DFT results

KNaBa2Br6 in R3, no. 146, (0001) in-plane biaxial strain of +1.5%, no out-of-plane cell relaxation by G0W0+BSE → n at 589 nm including e–h interaction 1.727
In5Sn in C2/m, no. 12 by SevenNet-l3i5 (machine-learned potential) → formation energy 0.0 eV/atom
Fe2GaGe in Fm-3m, no. 225 by PBEsol → frequency of the lowest Γ-point optical mode (negative values denote imaginary frequencies) 159.6 cm⁻¹
ZnGeAs2 in Pna21, no. 33 by r2SCAN (remark: doubtful) → one-third of the trace of the high-frequency dielectric tensor 12.43, mean long-wavelength refractive index 3.525 [measured: ZnGeAs2 (I-42d): refractive index 3.5 (experimental value quoted from a compilation)]
CsPbBr3 in I4/mcm, +0.8% biaxial strain in the (110) plane by r2SCAN → energy relative to the unstrained structure 0.785 meV/atom, mean biaxial stress (tension positive) 0.380 GPa
Mo3WO12 in P1, no. 1, -1.5% isotropic strain within the (001) plane by r²SCAN+SOC → volume 13 Å^3/atom
ilmenite-type ZnTiO3 in R-3 by r²SCAN+rVV10 → volume 10 Å^3/atom
In2Ga3N3As2 in R3m, no. 160 by HSE06 → formation energy 0.0 eV/atom
Ga2Al3As5 in Cm, -2.4% uniaxial strain along [100], other dimensions held by PBEsol (remark: without LO-TO splitting) → highest Γ-point phonon frequency 374 cm⁻¹
LaIr in R-3m, no. 166, in the LaCo lattice by LDA → average DOS within approximately ±0.2 eV of the Fermi level 0.671 states/eV per atom, mean magnitude of the group velocity on the Fermi surface 3.157 10⁵ m/s
HgZn4Te5 in I-4m2, no. 119 by PBEsol → formation energy -0.3 eV/atom
HfAlC2 in P4/mmm, no. 123, +1.2% [001] uniaxial strain by PET-MAD-S 1.6 (machine-learned potential) → volume 11 Å^3/atom
CsAcO2 in P63/mmc by DD-r²SCANH → calculated minimum vertical band gap 5.313 eV
BeZn3S3Se in R3m by r2SCAN → static k value 9
YTi3B8 in P6/mmm, no. 191 by r2SCAN → volume 9 Å^3/atom
Ba2LaZrO6 in C2/m, no. 12 by PBEsol → volume 16 Å^3/atom
InAuNiSn in P3m1, no. 156 by SCAN+rVV10 → volume 19 Å^3/atom
Al7P4As2Sb in R3m, no. 160 by r2SCAN → directionally averaged hole effective mass (harmonic mean) 0.298 m₀
LiY2Ag in P4/mmm, no. 123 by LDA → formation energy -0.1 eV/atom
Mg3SSe2 in P3m1 by MACE-MPA-0 (machine-learned potential) (remark: without LO-TO splitting) → highest Γ-point phonon frequency 361 cm⁻¹
AuAg3 in P63/mmc, no. 194 by PBEsol → formation energy 0.0 eV/atom
BaSrICl3 in R3m, no. 160 by HSE06 → directionally averaged hole effective mass (harmonic mean) 1.997 m₀, VRH shear modulus G 9.18 GPa, Hill-averaged Young's modulus 23.92 GPa, ω_max(Γ) of the simulation cell 183.4 cm⁻¹, ν_VRH 0.303, v_L (polycrystal) 3.025 km/s
Sr2CuO2Se in P4/mmm, no. 123 by SevenNet-0 (machine-learned potential) → volume 18 Å^3/atom
MgNb2O6 in P21/c, no. 14 by PBEsol → volume 12 Å^3/atom [measured: MgNb2O6 (Pbcn): volume 11.31 Å³/atom (diffraction)]
ZrAu in P4/nmm, no. 129 by PBEsol → volume 19 Å^3/atom
ZnTe in P6422, -0.8% uniaxial strain along [1-100] by r2SCAN → volume 26 Å^3/atom [measured: unstrained ZnTe (F-43m): volume 28.22 Å³/atom (diffraction)]
Zr4CuPd3Al4 in P2/m, no. 10 by HSE06 → formation energy -0.7 eV/atom
Cu2CaSnSSe3 in Cm, no. 8 by HSE06 → volume 25 Å^3/atom
half-Heusler TiIrSb in F-43m, no. 216 by LDA → calculated minimum vertical band gap 1.752 eV [measured: smallest direct gap 2.4 eV (powder, diffuse reflectance)]
SrAg2P in I-4m2, no. 119 by LDA → average DOS within approximately ±0.2 eV of the Fermi level 0.556 states/eV per atom, mean magnitude of the group velocity on the Fermi surface 3.678 10⁵ m/s
ScCdGa in P-6m2, no. 187, in the ScAgGa lattice by BLYP → average DOS within approximately ±0.2 eV of the Fermi level 0.696 states/eV per atom, mean magnitude of the group velocity on the Fermi surface 4.384 10⁵ m/s
CsKNa3H5 in Cm, no. 8 by r2SCAN (remark: doubtful: the cell and its end members may not have kept one structure) → mixing enthalpy with respect to C2/m CsK4H5 and C2/m CsNa4H5 18.98 meV/atom